DFT results

thallium magnesium chloride (TlMgCl₃) (No. 62), ion: Mn2+
functional: a hybrid's calculation of manganese's light (HSE06 ΔSCF on r2SCAN+U's structure, scaled to measurement)
energy of Mn²⁺'s emission: 1.82 eV